Computed values

TlYS2 in R-3m, rhombohedral, on the lattice of TlBiS2 / PBE0@PBE / calculated minimum vertical band gap 3.556 eV
ordered Cd0.5Zn0.5S in R3m, rhombohedral / HSE03 / calculated minimum vertical band gap 2.304 eV
alpha-quartz SiO2, +1.2% uniaxial strain along [0001] / PBEsol+D3 / calculated minimum vertical band gap 6.013 eV; vs observed: unstrained SiO2 (P42/mnm): optical gap 8.75 eV (single crystal, 290 K, optical absorption threshold)
ordered Mg0.5Zn0.5Te in P-4m2, tetragonal, -1.5% biaxial strain in the (001) plane / DFT (PBEsol) / calculated minimum vertical band gap 1.564 eV
antifluorite Na2Se in Fm-3m, cubic, at 2 GPa / HSE06@PBE / calculated minimum vertical band gap 3.180 eV
3R-AgInO2, +3.6% biaxial strain in the (0001) plane / PBE+D3 / calculated minimum vertical band gap 1.062 eV; vs observed: unstrained AgInO2 (3-layer polytype, R-3m): smallest direct gap 3.0 eV (powder, diffuse reflectance)
O3-NaRhO2, -4.5% biaxial strain in the (0001) plane / GW (G0W0@PBEsol) / calculated minimum vertical band gap 2.677 eV; vs observed: unstrained NaRhO2 (R-3m): band gap 1.8 eV (298 K, UV-vis diffuse reflectance)
CsCl-type CsI / HSE06@PBE / calculated minimum vertical band gap 4.781 eV; vs observed: band gap 6.1 eV (CsCl type, mostly low-temperature values)
NaNCO in R3m, rhombohedral, +1% biaxial strain in the (0001) plane / mBJ / calculated minimum vertical band gap 7.704 eV
fluorite-type SrCl2 in Fm-3m, -1.5% uniaxial strain along [111] / LDA (VWN) / calculated minimum vertical band gap 5.138 eV; vs observed: unstrained SrCl2 (Fm-3m): band gap 7.5 eV (Cl K and L2)
Sr2NH in R-3m, +2.4% uniaxial strain along [11-20], other dimensions held / DFT (PBE) / calculated minimum vertical band gap 1.835 eV
LaSF in P4/nmm, +3% biaxial strain in the (001) plane / PBE0@PBE / calculated minimum vertical band gap 3.447 eV; vs observed: unstrained LaSF (P4/nmm): band gap 2.8 eV (optical absorption edge)
GaAs, -1% uniaxial strain along [110] / GW (G0W0@PBEsol) / calculated minimum vertical band gap 1.293 eV; vs observed: unstrained GaAs (sphalerite, F-43m): band gap 1.42 eV (298 K)
AlAs, +0.5% uniaxial strain along [001] / PBE0 / calculated minimum vertical band gap 3.513 eV; vs observed: unstrained AlAs (zincblende, F-43m): smallest direct gap 2.95 eV (300 K)
rock-salt MgS in Fm-3m, cubic, at 15 GPa / DFT (PBEsol) / calculated minimum vertical band gap 4.944 eV
InP, at 4 GPa / GW (G0W0@PBE) / calculated minimum vertical band gap 1.619 eV; vs observed: InP (sphalerite, F-43m) at ambient pressure: band gap 1.35 eV (at Γ)
ordered In0.5Al0.5Sb in P3m1, trigonal / GLLB-SC / calculated minimum vertical band gap 0.996 eV
MgC2 in I4/mmm, tetragonal / DFT (r2SCAN) / calculated minimum vertical band gap 3.831 eV
Ba2ZnN2 in I4/mmm, tetragonal / PBE+SOC / calculated minimum vertical band gap 0.588 eV
clausthalite (PbSe), -0.8% biaxial strain in the (001) plane / HSEsol / calculated minimum vertical band gap 0.567 eV; vs observed: unstrained PbSe (rocksalt, Fm-3m): smallest direct gap 0.29 eV (300 K)
ZnTeO4 in P2/c, monoclinic / DFT (r2SCAN) / calculated minimum vertical band gap 1.831 eV
K2Se in Fm-3m, on the lattice of K2Te / HSE06@PBE / calculated minimum vertical band gap 2.611 eV
rock-salt PbTe in Fm-3m, +1% biaxial strain in the (001) plane / GW (G0W0@PBE) / calculated minimum vertical band gap 1.090 eV; vs observed: unstrained PbTe (rocksalt, Fm-3m): smallest direct gap 0.32 eV (300 K)
B2AlN3 in I-4m2, tetragonal / DFT (r2SCAN) / calculated minimum vertical band gap 4.173 eV